DFT results

Crystal  Space group  System  measured  Functional  Remark  Result
Ca3Ni2Zn2Sb4  P-3m1  -  -  PBEsol+DMFT  -  max. long-lived d moment (PM state) 0.303 Bohr magnetons; largest instantaneous d-shell magnetic moment 0.954 Bohr magnetons
HfZrSe2Te2  P-3m1  -  -  HSE12s  -  average DOS within approximately ±0.4 eV of the Fermi level 0.090 states/eV per atom
hexagonal Co$_{3}$Mo$_{4}$  #191  Mo-site vanadium (14-fold site), dopant: V, 6.25%  -  hybrid DFT (HSE06)  -  average DOS within approximately ±0.4 eV of the Fermi level 0.643 states/eV per atom
tetragonal Ga$_{2}$Zr$_{2}$Hf  #127  Ga-site Sn, 1-in-12 replacement  -  r²SCAN+SOC  doubtful: it includes the strain energy of another functional's geometry  energy of substitution 0.2 eV
orthorhombic Cr$_{3}$V (001)  #63  film thickness 6.0 Å  -  DFT (LDA)  -  average DOS within approximately ±0.2 eV of the Fermi level 1.334 states/eV per atom
trigonal Ba$_{3}$Se$_{2}$Po (10-10)  #164  film thickness 4.1 Å  -  HISS+SOC  -  electron affinity (EA) 2.2 eV
monoclinic Co$_{3}$Zr$_{2}$Si$_{5}$  #15  neutral Si antisite on the Co site (5-fold site), 40-atom supercell  -  rMS-RPBEl  -  average DOS within approximately ±0.4 eV of the Fermi level 0.321 states/eV per atom; spin polarisation in the vicinity of the Fermi level -3.05 %; total magnetic moment per cell 1.416 Bohr magnetons; max. atomic spin moment m$_{s}$ 0.426 Bohr magnetons
monoclinic TaCuO$_{3}$  #12  O-site S (next to 1 Cu and 2 Ta), dopant: S, 4.17%  undoped TaCuO3 (R-3c): band gap = 2.23 eV (powder, diffuse reflectance)  DFT (r2SCAN)  -  computed largest spacing between adjacent energy levels near the Fermi level 1.612 eV; computed electronic gap between occupied and empty levels 1.612 eV
monoclinic ZrMnS$_{3}$ (100)  #11  film thickness 13.9 Å  -  HSE03  doubtful: this k-mesh is coarse for a metal  workfunction 5.3 eV
hexagonal W$_{2}$N$_{3}$  #194  N-site B (3-fold site), 1-in-24 replacement  -  r²SCAN+rVV10  -  a 2.866 Å; cell parameter along the c axis 15.56 Å; mean distance between the dopant and its 3 nearest neighbours 1.544 Å; relative change in volume per atom -0.397 %
zinc-blende MgSe  F-43m  Ti substituting for Mg, 1 in 27  -  optB88-vdW  doubtful: it includes the strain energy of another functional's geometry  energy of substitution 1.9 eV
B2 ZnSc (110)  #221  film thickness 11.7 Å  -  DFT (r2SCAN)  -  surface energy γ 1.4 J/m^2
cubic Zn$_{2}$Ni$_{6}$C (111)  #225  film thickness 8.3 Å  -  PBEsol+DMFT  -  max. long-lived d moment (PM state) 0.084 Bohr magnetons; largest instantaneous d-shell magnetic moment 1.004 Bohr magnetons; effective mass enhancement 1.351
ferroelectric LiNbO3  R3c  Zr substituting for Li, 1 in 8  -  r²SCAN+D3(BJ)-ATM  doubtful: the moment doesn't fit the electron count, so bands are partly filled on this k-mesh  total magnetic moment per cell 1.741 Bohr magnetons; max. atomic spin moment m$_{s}$ 0.181 Bohr magnetons
tetragonal Sn$_{4}$MnTeSe$_{4}$  #87  -  -  PBEsol+DMFT  -  max. long-lived d moment (PM state) 4.812 Bohr magnetons; largest instantaneous d-shell magnetic moment 4.832 Bohr magnetons
Ge2Si  P2/m  -  -  hybrid DFT (HSE06)  -  computed E$_{g}$^dir 1.102 eV
rhombohedral W$_{3}$Nb$_{4}$ (0001)  #166  film thickness 6.5 Å  -  PBEsol+DMFT  -  max. long-lived d moment (PM state) 0.173 Bohr magnetons; largest instantaneous d-shell magnetic moment 1.731 Bohr magnetons; effective mass enhancement 1.058
monoclinic Ni$_{5}$S$_{5}$O$_{3}$  #8  -  -  r²SCAN+rVV10  doubtful: it includes the strain energy of another functional's geometry  energy relative to the composition-weighted average of Ni$_{5}$O$_{8}$ and Ni$_{5}$S$_{8}$ in their C2/m forms 128.9 meV atom⁻¹
hexagonal MgB$_{2}$  -  B-site Ga, 1-in-48 replacement  -  DFT (r2SCAN)  -  average DOS within approximately ±0.4 eV of the Fermi level 0.213 states/eV per atom
tetragonal Ga$_{2}$IrRuSr (100)  #119  film thickness 8.5 Å  -  HSE03  -  workfunction 3.9 eV
KLiS  P63/mmc  -  -  DFT (PBEsol)  -  enthalpy of formation -1.2 eV atom⁻¹
monoclinic W$_{3}$S$_{5}$Te  #8  -  -  r²SCAN+D3(BJ)  -  enthalpy of formation -0.8 eV atom⁻¹
monoclinic SnPbS$_{2}$  #12  -  SnPbS2 (Pnma): optical gap = 1.05 eV  DFT (LDA)  -  computed bandgap 0.0 eV
Co2AlGe2  P-3m1  -  -  PET-OMat-S (machine-learned potential)  -  minimum optical phonon frequency ω$_{min}$ at the Γ point (imaginary modes negative) 139.7 cm⁻¹
cubic ZnAgCr$_{4}$Te$_{8}$  #216  -  -  HISS  -  net magnetic moment μ 0.8 Bohr magnetons per atom
monoclinic SiO$_{2}$  #14  Si-site Ga (site 3 of 4), 1-in-16 replacement  -  DFT (PBEsol)  -  energy of substitution 5.9 eV
cubic Zn$_{3}$Zr$_{3}$N  #227  -  -  HSE12  -  average DOS within approximately ±0.4 eV of the Fermi level 0.485 states/eV per atom
monoclinic Zn$_{2}$Cd$_{3}$MgSe$_{6}$  #8  -  -  DFT (PBEsol)  -  electron band mass 0.09 m_e
rhombohedral IrCa$_{4}$O$_{6}$  #167  Ca-site Sb (8-fold site), 1-in-16 replacement  -  hybrid DFT (HSE06)  -  computed largest spacing between adjacent energy levels near the Fermi level 2.264 eV; computed electronic gap between occupied and empty levels 0.189 eV; total magnetic moment per cell 3 Bohr magnetons; max. atomic spin moment m$_{s}$ 0.545 Bohr magnetons
trigonal Sn$_{2}$Sc$_{6}$Ge  #157  neutral vacancy on the Sc sublattice (11-fold site), 27-atom supercell  -  DFT (r2SCAN)  -  mean outward relaxation of the nearest neighbours around the defect -0.035 Å; max. displacement of host atoms 0.234 Å
L10 CoPt  P4/mmm  Mn substituting for Co, 12.5% Mn  -  PBEsol+DMFT  -  max. long-lived d moment (PM state) 3.602 Bohr magnetons; largest instantaneous d-shell magnetic moment 3.766 Bohr magnetons
orthorhombic Cd$_{6}$STe$_{5}$  #21  neutral vacancy on the Cd sublattice (next to 4 Te), 24-atom supercell  -  DFT (r2SCAN)  doubtful: the moment doesn't fit the electron count, so bands are partly filled on this k-mesh  computed largest spacing between adjacent energy levels near the Fermi level 1.098 eV; computed electronic gap between occupied and empty levels 0.000 eV